Calculated properties

- (001) monoclinic TiGe2O6 surface in #5, film 11.6 angstroms in thickness: PBEsol computed band gap 3.43 eV
- (110) tetragonal ordered Mg0.5Cd0.5Se surface in #122, film 10.6 angstroms in thickness: PBE0@PBE computed band gap 3.52 eV
- BiSbTe3 in R3m, sheet, 2 layers: PBE0@PBE computed band gap 1.15 eV
- (010) monoclinic AlBN2 surface in #8, film 5.3 angstroms in thickness: HSE06@PBE computed band gap 3.21 eV
- cubic PbMg2O4 in #227: HSE06 computed band gap 1.90 eV
- (100) tetragonal LaBC surface in #107, film 6.0 angstroms in thickness: PBEsol computed band gap 0.00 eV
- gamma-InSe in R3m, sheet, 3 layers: HSE06@PBE computed band gap 1.31 eV [expt.: InSe (R3m): band gap = 1.47 eV (nanostructure, 5 layers, 300 K, Photoluminescence)]
- monoclinic SnNbS4 in #10, 2D slab, 3L: RPBE computed band gap 0.00 eV
- (010) monoclinic ordered NaBiS1.5Te0.5 surface in #8, film 4.2 angstroms in thickness: LDA computed band gap 1.89 eV
- trigonal MgGeNP in #156: HSE06@PBE computed band gap 2.19 eV
- α-quartz SiO2 in P3121, (0001) surface, 5.5 Å film: HSE06@PBE computed band gap 5.22 eV [expt.: bulk SiO2 (quartz, P3121): band gap = 9.3 eV (single crystal, 298 K, indirect)]
- ZrTeSe, 2D slab: HSE06 (remark: doubtful: so small a gap may close between the k-points) computed band gap 0.04 eV
- trigonal magnesium germanium nitride (MgGeN2) in #156, (11-20) facet, film 8.0 angstroms in thickness: HSE06 computed band gap 1.97 eV [expt.: MgGeN2 (Pna21): band gap = 4.28 eV (film, optical transmittance)]
- TiSn2S6 in C2/m: r2SCAN computed band gap 0.39 eV
- Sn2FeTaO6 in Fm-3m: r2SCAN (remark: not the ground state) computed band gap 1.03 eV
- orthorhombic Hf3Si3N8 in #44: LDA computed band gap 1.41 eV